PBE gives cadmium selenide [P63mc, No. 186] a mean electron mass of 0.06 m_e. As measured, CdSe (wurtzite, P63mc) has an electron mass of 0.13 m_e (300 K).

MACE-MPA-0 (machine-learned potential) predicts that LiSbSe2 [P3m1, No. 156] has an elastic constant C11 of 34.42 GPa, an elastic constant C12 of 39.74 GPa, an elastic constant C13 of 14.57 GPa, an elastic constant C33 of 32.83 GPa and an elastic constant C44 of 6.81 GPa.

revPBE+D3(BJ) gives Cd2HgSSe2 [I-4m2, No. 119] an energy of formation of -0.46 eV/atom.

MACE-MPA-0 (machine-learned potential) predicts that BaMgCd2O4 [P4/mmm] has a volume of 15.6 Å³/atom.

PBE gives CInSnV [P3m1, No. 156] (at 1 GPa) a volume of 19.6 Å³/atom.

PBE predicts that antiperovskite ClNa3O (-2% biaxial strain in the (001) plane) has a volume of 18.4 Å³/atom. In experiments on unstrained ClNa3O (Pm-3m), the volume is 18.18 Å³/atom (diffraction).

PET-OMAD-S (machine-learned potential) predicts that BiH6Sc [Fm-3m, No. 225] has a lowest optical phonon at the zone centre (negative if imaginary) of -144.1 cm⁻¹.

WC predicts that Co4Pd3Ni [Amm2] (-1% biaxial strain in the (001) plane) has a density of states within about 0.2 eV of the Fermi level of 0.989 states/eV per atom, a spin polarisation near the Fermi level of -71.13 % and a largest spin moment on one atom of 1.816 μB.

r²SCAN predicts that Ge2HfSi2W [C2, No. 5] has a density of 9.961 g/cm³, a mean distance to the nearest neighbour of 2.559 Å, a lattice constant a of 4.869 Å, a lattice constant b of 8.906 Å, a lattice constant c of 4.963 Å and a β of the conventional cell of 119.2 °.

PBEsol predicts that Ba2CuO2Te [P4/mmm, No. 123] (+1% uniaxial strain along [001]) has a density of states within about 0.2 eV of the Fermi level of 0.400 states/eV per atom.

PET-OMat-S (machine-learned potential) predicts that NiSn2Zn [P-3m1, No. 164] has a volume of 19.7 Å³/atom.

PBEsol predicts that PbTi2SnO6 [P4mm] (-1.5% biaxial strain in the (110) plane) (remark: doubtful) has a mean electron mass of 0.88 m_e.